Calculations on YAl5N6 (P3m1) (+1.5% biaxial strain in the (11-20) plane) with PBE yield a computed direct gap Eg,dir of 2.648 eV.
With PBE0@PBE, we obtain for InGa2Al3N6 (Cm, #8) a computed direct gap Eg,dir of 3.792 eV.
Calculations on chalcopyrite zinc tin diphosphide (+3% uniaxial strain parallel to [001]) with PBE0@PBE yield a computed direct gap Eg,dir of 2.138 eV. Measurements on unstrained ZnSnP2 (I-42d) find a band gap of 1.66 eV.
Calculations on ordered Ba0.5Sr0.5ZrO3 (R3m, #160) with r²SCAN0 yield a computed direct gap Eg,dir of 6.034 eV.
With PBE, we obtain for ordered In0.5GaAl0.5O3 (R3, #146) (under biaxial strain of +1.5% in the (0001) plane) a computed direct gap Eg,dir of 2.307 eV.
With HSE06@PBE, we obtain for dimagnesium silicate (P-3m1, #164) (-1% uniaxial strain parallel to [0001]) a computed direct gap Eg,dir of 6.658 eV. When unstrained Mg2SiO4 (forsterite, Pnma) is measured, the band gap is 8.4 eV (single crystal).
Calculations on ordered GaP0.5As0.5 (P3m1, #156) with r²SCAN+rVV10 yield a computed direct gap Eg,dir of 1.409 eV. Experiment gives GaP0.5As0.5 (alloy, F-43m) a smallest direct gap of 2.04 eV (polycrystal, 1e+17 carriers per cm³, 300 K, electroreflectance).
With PBE+rVV10L, we obtain for WSTe (P-6m2) (remark: doubtful: the gap is so narrow that the bands may be crossed or inverted) a computed direct gap Eg,dir of 0.252 eV.
With HSE06@PBE, we obtain for ordered CdS0.5Se0.5 (P3m1, #156) (+1.5% uniaxial strain parallel to [0001]) a computed direct gap Eg,dir of 1.411 eV.
With rVV10, we obtain for 2H-tungsten(IV) selenide (under biaxial strain of -3% in the (0001) plane) a computed direct gap Eg,dir of 1.665 eV. Experiment gives WSe2 (P63/mmc) a smallest direct gap of 1.69 eV (as the energy of the A exciton, extrapolated to 0 K, by reflectance contrast spectroscopy, on a flake 20 nm thick).
Calculations on tetragonal barium metatitanate (P4mm, #99) (-2.4% uniaxial strain parallel to [110]) with HSEsol yield a computed direct gap Eg,dir of 3.658 eV. In the lab, unstrained BaTiO3 (tetragonal, P4mm) shows a smallest direct gap of 3.13 eV (single crystal, 298 K, from k^2 extrapolation, optical absorption edge).
Calculations on Si6Ge5Sn (Cm, #8) with GLLB-SC yield a computed direct gap Eg,dir of 0.531 eV.
Calculations on dipotassium tetrachloroplatinate (P4/mmm, #123) with r²SCAN yield a computed direct gap Eg,dir of 2.191 eV.
With HSE06@PBE, we obtain for ordered W0.75Mo0.25S0.5Se1.5 (P3m1, #156) (under biaxial strain of -0.8% in the (0001) plane) a computed direct gap Eg,dir of 1.415 eV.
With HSE06@PBE, we obtain for ordered AgTa0.5Nb0.5O3 (R3, #146) a computed direct gap Eg,dir of 3.728 eV.
Calculations on MgZn2O3 (P3m1, #156) (under biaxial strain of -4.5% in the (10-10) plane) with PBE yield a computed direct gap Eg,dir of 1.116 eV. When MgZn2O3 (alloy, P63mc) is measured, the band gap is 3.99 eV (film, optical transmission).